{"compound": "Li₃AgLu₄S₈", "space_group": "P-3m1", "method": "optPBE-vdW", "V/N [Å³ per atom]": 20.3}
{"compound": "TiSe₂", "space_group": "R-3m", "system": "+2.4% (0001) biaxial strain", "method": "HSE12s", "remark": "doubtful", "calculated energy gap [eV]": 0.35, "experiment": "unstrained TiSe2 (1T, normal state (1x1x1), P-3m1): band gap 0.07 eV (300 K, earlier equilibrium experiments)"}
{"compound": "MnNi5Ga4", "space_group": "P4/mmm", "system": "at 10 GPa", "method": "r²SCAN", "N(E) within ~0.2 eV of EF [states/eV per atom]": 0.469, "spin polarisation in the vicinity of the Fermi level [%]": -14.63, "largest on-site spin moment [Bohr magnetons]": 3.747}
{"compound": "defect chalcopyrite MnGa₂Se₄", "method": "PBEsol+DMFT", "largest screened d-shell local moment in the paramagnetic phase [Bohr magnetons]": 4.809, "largest instantaneous d-shell magnetic moment [Bohr magnetons]": 4.830}
{"compound": "ordered Mg₀.₂₅Zn₀.₇₅Se₀.₅Te₀.₅", "space_group": "Cmmm", "method": "BEEF-vdW", "N(E) within ~0.2 eV of EF [states/eV per atom]": 0.325}
{"compound": "CoNi₃Si₈", "space_group": "Cmmm", "system": "+2.25% (010) biaxial strain, out-of-plane dimension fixed", "method": "LAK", "calculated energy gap [eV]": 0.00}
{"compound": "Ba₄AsTe₃", "space_group": "Pm-3m", "system": "in the Ba₄AsSe₃ lattice", "method": "rMS-RPBEl", "N(E) within ~0.2 eV of EF [states/eV per atom]": 0.573}
{"compound": "NbSe₂", "space_group": "Pa-3", "method": "HSE06+D3(BJ)", "N(E) within ~0.4 eV of EF [states/eV per atom]": 0.644, "shear modulus (VRH average) [GPa]": 37.05, "modulus of elasticity (Hill average) [GPa]": 100.8, "E − E_1T [meV per atom]": 456.2, "Hill-averaged Poisson ratio": 0.361, "longitudinal wave speed cL in a polycrystal [km s⁻¹]": 5.016}
{"compound": "Pb₂TaO₄", "space_group": "I4/mmm", "method": "PBEsol", "heat of formation [eV per atom]": -1.80}
{"compound": "cotunnite HfO₂", "method": "QSGW", "photon energy at which the absorption coefficient reaches 10 μm⁻¹ [eV]": 7.367, "reflectance at 589 nm [%]": 13.40, "refractive index at 589 nm": 2.155, "k at 589 nm": 0.000, "refractive index at 193 nm": 2.560, "k at 193 nm": 0.006, "experiment": "HfO2 (phase not stated): refractive index 1.95 (infrared)"}
{"compound": "Y₂C₃N₆", "space_group": "C2/m", "system": "+1.2% (001) biaxial strain", "method": "r²SCAN", "remark": "doubtful", "harmonic mean of the directional hole effective masses [m0]": 1.559}
{"compound": "SiAs₂O₇", "space_group": "P6₃/m", "method": "mTASK", "harmonic mean of the directional hole effective masses [m0]": 2.924}
{"compound": "tetragonal Nb₅Ge₃", "method": "HSE06", "N(E) within ~0.4 eV of EF [states/eV per atom]": 0.346}
{"compound": "TiPtAg2", "space_group": "P21/m", "system": "on the lattice of TiPtCo2", "method": "BEEF-vdW", "calculated energy gap [eV]": 0.00}
{"compound": "La5P4Sb", "space_group": "C2/m", "system": "+0.5% biaxial strain in the (001) plane", "method": "PET-OMat-S (machine-learned potential)", "V/N [Å³ per atom]": 29.2}
{"compound": "C₄H₇BrINO₂", "space_group": "Cc", "method": "PBEsol", "heat of formation [eV per atom]": -0.41}
{"compound": "SrGe₂Te₃", "space_group": "P-3m1", "method": "HSE06", "calculated energy gap [eV]": 1.59}
{"compound": "Y₂Ni₃", "space_group": "Cmce", "system": "in the Sc₂Ni₃ lattice", "method": "SevenNet-0 (machine-learned potential)", "bulk elastic modulus [GPa]": 180}
{"compound": "PdS", "space_group": "P6₃/mmc", "method": "PBEsol", "remark": "doubtful: the cell is unstable against strain in DFT", "elastic stiffness c11 [GPa]": 151.3, "elastic stiffness c12 [GPa]": 157.6, "elastic stiffness c13 [GPa]": 124.7, "elastic stiffness c33 [GPa]": 228.3, "elastic stiffness c44 [GPa]": 1.71, "shear modulus (VRH average) [GPa]": 7.54}
{"compound": "ordered Cd₀.₅Hg₀.₅Se", "space_group": "P4/mmm", "method": "LDA", "N(E) within ~0.2 eV of EF [states/eV per atom]": 0.331, "average vF [10⁵ m/s]": 6.748, "shear modulus (VRH average) [GPa]": 32.55, "modulus of elasticity (Hill average) [GPa]": 86.18, "elastic stiffness c11 [GPa]": 124.3, "elastic stiffness c12 [GPa]": 74.95}
{"compound": "KNiO6I", "space_group": "P312", "system": "+2.4% uniaxial strain along [0001]", "method": "PBEsol", "V/N [Å³ per atom]": 14.7}
{"compound": "CuPS₃", "space_group": "P4₂/mnm", "system": "at a pressure of 4 GPa", "method": "GAM", "remark": "doubtful: the result may have an error that comes from the set-up or the analysis", "conduction-band effective mass [m0]": 5.19}
{"compound": "CoPt₆Sn", "space_group": "P4/mmm", "system": "+1% (001) biaxial strain", "method": "PBEsol", "ε⊥ (normal to the (001) plane) [%]": -1.354}
{"compound": "WNi3AlGa", "space_group": "P4mm", "method": "RPA@r2SCAN", "remark": "doubtful: it includes the strain energy of another functional's geometry", "heat of formation [eV per atom]": -0.28}